Simulation summary

FeVO4 [Pnc2] / HISS (remark: not the ground state) / calculated widest band gap in the vicinity of the Fermi level 3.048 eV / calculated highest occupied to lowest unoccupied eigenvalue gap 3.048 eV / largest atomic spin magnetic moment 4.227 μ_B [experiment: FeVO4 (P-1): optical gap 2.1 eV, ordered moment 4.51 μB (for Fe, the largest of three sites, along the ellipse's major axis, at 2 K, by neutron diffraction)]
Tl₂InBiBr₆ (thallium indium bismuth bromide) [R3] / DFT (PBEsol) / calculated widest band gap in the vicinity of the Fermi level 1.333 eV / calculated highest occupied to lowest unoccupied eigenvalue gap 1.333 eV
RbTlZn2Sb2 [P-3m1], neutral Tl-on-Rb antisite, 24-atom cell / B3LYP / calculated widest band gap in the vicinity of the Fermi level 1.419 eV / calculated highest occupied to lowest unoccupied eigenvalue gap 1.419 eV
Ga₂B₃N₅ [Cm] / DFT (PBEsol) / calculated widest band gap in the vicinity of the Fermi level 2.833 eV / calculated highest occupied to lowest unoccupied eigenvalue gap 2.833 eV
Ba₂Lu₂O₅ (barium lutetium oxide) [Ima2], neutral interstitial Li (Liᵢ), 36-atom supercell / DSH / calculated widest band gap in the vicinity of the Fermi level 3.125 eV / calculated highest occupied to lowest unoccupied eigenvalue gap 1.535 eV / net spin magnetization integrated over the cell 1 μ_B / largest atomic spin magnetic moment 0.020 μ_B
ZrPtSSe3, In substituting for Zr in a sheet, 1 in 6 / HSE06 hybrid DFT / calculated widest band gap in the vicinity of the Fermi level 1.322 eV / calculated highest occupied to lowest unoccupied eigenvalue gap 0.000 eV
ZnCd₅S₅Te [Cm] / DFT (PBEsol) / calculated widest band gap in the vicinity of the Fermi level 0.458 eV / calculated highest occupied to lowest unoccupied eigenvalue gap 0.458 eV
zinc-blende ZnS / WC / calculated widest band gap in the vicinity of the Fermi level 1.976 eV / calculated highest occupied to lowest unoccupied eigenvalue gap 1.976 eV [experiment: band gap 3.67 eV (sphalerite)]
Cd₈SSeTe₆ [Cm] / r2SCAN0+SOC / calculated widest band gap in the vicinity of the Fermi level 1.710 eV / calculated highest occupied to lowest unoccupied eigenvalue gap 1.710 eV
MoGaO₄ (molybdenum gallium oxide) [I4₁md], neutral Ga antisite on the Mo site (Ga(Mo)), 36-atom supercell / HSE06 hybrid DFT (remark: doubtful) / calculated widest band gap in the vicinity of the Fermi level 1.427 eV
Lu₂SiO₅ [P2₁/c], Cu substituting for Si (Cu(Si)), 1 out of 4 / r2SCAN meta-GGA / calculated widest band gap in the vicinity of the Fermi level 3.621 eV / calculated highest occupied to lowest unoccupied eigenvalue gap 0.438 eV [experiment: undoped Lu2SiO5 (C2/c): optical gap 6.6 eV (8 K)]
Al₂AsBi [I4̄2d] / HSE06 hybrid DFT / calculated widest band gap in the vicinity of the Fermi level 1.327 eV / calculated highest occupied to lowest unoccupied eigenvalue gap 1.327 eV
RbMgRhCl₆ (rubidium magnesium rhodium chloride) [P312] / MS1 / calculated widest band gap in the vicinity of the Fermi level 2.715 eV / calculated highest occupied to lowest unoccupied eigenvalue gap 2.715 eV
YScN2 [Pmm2], C substituting for N (site 6 of 8), 1 in 16 / HSE06 hybrid DFT (remark: doubtful: a hybrid seldom loses a moment, so this one has probably kept a false state from its start) / calculated widest band gap in the vicinity of the Fermi level 0.231 eV / calculated highest occupied to lowest unoccupied eigenvalue gap 0.000 eV / net spin magnetization integrated over the cell 0.000 μ_B / largest atomic spin magnetic moment 0.000 μ_B
RbScTe₂ (rubidium scandium telluride) [R3m], Sb substituting for Te (Sb(Te)) (site 2 of 2), 1 out of 14 / r2SCAN+rVV10 / calculated widest band gap in the vicinity of the Fermi level 1.030 eV / calculated highest occupied to lowest unoccupied eigenvalue gap 0.000 eV
AlIn₁₇As₁₈ (aluminum indium arsenide) [R3m] / HSE06 hybrid DFT / calculated widest band gap in the vicinity of the Fermi level 0.535 eV / calculated highest occupied to lowest unoccupied eigenvalue gap 0.535 eV
W3MoS6Se2 [P-6m2], neutral Se vacancy, 36-atom cell / GW (G0W0@HSE06) / calculated widest band gap in the vicinity of the Fermi level 0.928 eV / calculated highest occupied to lowest unoccupied eigenvalue gap 0.928 eV
SbTeI [C2/m], neutral interstitial Sb (Sbᵢ), 36-atom supercell / HSE06+D3(BJ) / calculated widest band gap in the vicinity of the Fermi level 0.665 eV / calculated highest occupied to lowest unoccupied eigenvalue gap 0.000 eV [experiment: undoped SbTeI (phase not stated): optical gap 1.28 eV (in the basal plane, E perpendicular to c)]
Mg₂PN₃ [Cmc2₁], Se substituting for P (Se(P)), 1 out of 6 / PBEsol+SOC / calculated widest band gap in the vicinity of the Fermi level 1.557 eV / calculated highest occupied to lowest unoccupied eigenvalue gap 0.330 eV [experiment: undoped Mg2PN3 (Cmc21): band gap 5.0 eV (powder, diffuse reflectance)]
wolframite-type NbScO₄ [P2/c], Ir substituting for Nb (Ir(Nb)), 1 out of 4 / HISS (remark: doubtful) / calculated widest band gap in the vicinity of the Fermi level 2.330 eV [experiment: undoped NbScO4 (monoclinic wolframite-type, P2/c): band gap 4.8 eV (powder, UV-vis diffuse reflectance)]
Tl₂MoO₄ (thallium molybdenum oxide) [C2], vanadium substituting for Mo, 1 out of 4 / HISS / calculated widest band gap in the vicinity of the Fermi level 2.108 eV / calculated highest occupied to lowest unoccupied eigenvalue gap 1.413 eV / net spin magnetization integrated over the cell 1 μ_B / largest atomic spin magnetic moment 0.266 μ_B
pyrochlore Sn₂Lu₂O₇, La substituting for Lu (La(Lu)), 1 out of 8 / r2SCAN meta-GGA / calculated widest band gap in the vicinity of the Fermi level 3.471 eV / calculated highest occupied to lowest unoccupied eigenvalue gap 3.471 eV
HgSrAs₂O₇ [P1̄] / HSE06 hybrid DFT / calculated widest band gap in the vicinity of the Fermi level 3.211 eV / calculated highest occupied to lowest unoccupied eigenvalue gap 3.211 eV
antiferroelectric NaCN [Pmmn], O substituting for N (O(N)), 1 out of 16 / HSE06 hybrid DFT / calculated widest band gap in the vicinity of the Fermi level 4.622 eV / calculated highest occupied to lowest unoccupied eigenvalue gap 1.813 eV / net spin magnetization integrated over the cell 1 μ_B / largest atomic spin magnetic moment 0.201 μ_B